Compound  Space group  System  Functional  Remark  Result  experiment
half-Heusler yttrium platinum antimonide  -  -  revPBE+D3  -  a-axis lattice constant 6.505 Å  a = 6.538 Å (MgAgAs type)
tetragonal HfAg intermetallic  P4/nmm  -  revPBE+D3  -  volume per atom 18.8 Å³ per atom  -
beta-cadmium diphosphide  P4_32_12  -  r2SCAN+D3  -  static dielectric constant κ 10.6  -
tetragonal YAu2 intermetallic  I4/mmm  -  rVV10  -  a-axis lattice constant 3.775 Å; c 9.161 Å  a = 3.691, c = 8.959 Å (MoSi2 type)
trigonal calcium diiodide  P-3m1  at the r2SCAN+rVV10 geometry  r2SCAN+rVV10 with independent particles and HSE06's gap, where absorption reaches 1 per μm  by direct transitions alone, 0.65 eV above the indirect gap  computed optical band gap 5.21 eV  band gap = 6.0 eV
BaTi5O11  P21/c  -  HSE06  -  electronic contribution to the dielectric constant 4.89  -
Ba2InSbSe5  Cmc21  -  rev-vdW-DF2  -  ΔEf -1.22 eV/atom  -
C15 ZrCr2  -  -  BLYP  -  compression modulus 168 GPa  bulk modulus = 162 GPa (C15)
NiO  Fm-3m  on the r2SCAN+U structure  G₀W₀@HSE06  -  computed VBM–CBM gap 5.00 eV  band gap = 4.0 eV (rock-salt, approximate, gap for the d states)
hexagonal ReB2  P63/mmc  -  r2SCAN+rVV10, corrected for spin-orbit coupling  -  ΔEf -0.43 eV/atom  -
polydymite (trinickel tetrasulfide)  -  -  RPBE  -  ΔEf -0.28 eV/atom  formation enthalpy = -301.11 kJ/mol (298 K)
dimorphite (tetraarsenic trisulfide)  -  -  SCAN  -  a-axis lattice constant 9.284 Å; lattice parameter b 8.216 Å; c 10.351 Å  a = 11.21, b = 9.9, c = 6.58 Å (diffraction, on the paper's own axes)
grossular garnet Ca3Al2Si3O12  -  -  r2SCAN  -  elastic stiffness coefficient c33 325 GPa; elastic stiffness coefficient c44 104 GPa; elastic stiffness coefficient c66 104 GPa  C44 = 102.9 GPa (grossular garnet, single crystal, 300 K)
tetragonal CeC2  I4/mmm  -  HSE06+D3  -  spin moment of cerium 0.93 μ_B  ordered moment = 1.74 μB (for Ce, 5 K, neutron powder diffraction)
wolframite indium orthotantalate  P2/c  -  revPBE  -  compression modulus 159 GPa  bulk modulus = 179 GPa (powder, X-ray diffraction under pressure)
B1 muriate of potash  -  -  revPBE+D3  -  electronic contribution to the dielectric constant 2.27  electronic permittivity = 2.19 (NaCl type, optical frequency)
V2GeC MAX phase  -  -  revPBE  -  volume per atom 12.1 Å³ per atom  -
triclinic lanthanum copper manganese sulfide La4Cu6MnS10  P-1  -  r2SCAN  -  computed VBM–CBM gap 1.73 eV  -
monoclinic perovskite bismuth manganese trioxide  C2/c  r2SCAN+U relaxed structure  PBEsol+U  on the structure from r²SCAN+U  electronic contribution to the dielectric constant 11.4  -
berndtite (tin(IV) sulfide)  P-3m1  at the r2SCAN+rVV10 geometry  DD-RSH-CAM with spin-orbit coupling  -  computed minimum direct band gap 3.13 eV  smallest direct gap = 2.88 eV (optical measurement)
KAsSe2  Cc  -  r2SCAN  -  volume per atom 32.0 Å³ per atom  KAsSe2 (P1): volume = 30.79 Å³/atom (diffraction)
rutile manganese difluoride  P4_2/mnm  r2SCAN+U relaxed structure  G₀W₀@HSE06  -  computed minimum direct band gap 7.24 eV  band gap = 9.0 eV (rutile)
TaMn2 Laves phase  -  -  r2SCAN+rVV10  -  a-axis lattice constant 4.940 Å; c 7.955 Å  a = 4.852, c = 7.911 Å (MgZn2 type (C14))
γ-Ge3N4  Fd-3m  -  PET-OMat, Reuss's bound at 300 K, on a structure that the potential relaxed and DFT didn't  -  compression modulus 197 GPa  bulk modulus = 295 GPa (γ, spinel, equation of state)
defect chalcopyrite zinc selenogallate  -  -  RPBE  -  volume per atom 26.4 Å³ per atom  -
monoclinic TlAsS2  P2_1/c  at the r2SCAN+rVV10 geometry  G₀W₀@PBE  -  computed VBM–CBM gap 2.33 eV  band gap = 1.8 eV (lorandite)
rock-salt strontium sulphide  -  -  revPBE+D3  -  ΔEf -2.30 eV/atom  formation enthalpy = -108.1 kcal/mol, or -2.344 eV/atom (NaCl type)
monoclinic niobium triselenide  P2_1/m  -  OFR2  -  net magnetic moment μ 0.00 μB/atom  -
Rh2FeSn  I4/mmm  -  r2SCAN+D4  -  spin moment of rhodium 0.43 μ_B; spin moment of iron 3.37 μ_B  -
Na3Li(SO4)2·6H2O  R3c  -  r2SCAN0  -  elastic stiffness coefficient c33 59.3 GPa; elastic stiffness coefficient c44 14.9 GPa; elastic stiffness coefficient c66 17.5 GPa  -
Heusler Mn2VAl  -  -  vdW-DF2  -  a-axis lattice constant 5.896 Å  a = 5.932 Å (L2_1)
tellurobismuthite (bismuth(III) telluride)  -  -  PBE+D3  -  ΔEf -0.23 eV/atom  formation enthalpy = -77.4 kJ/mol (298 K)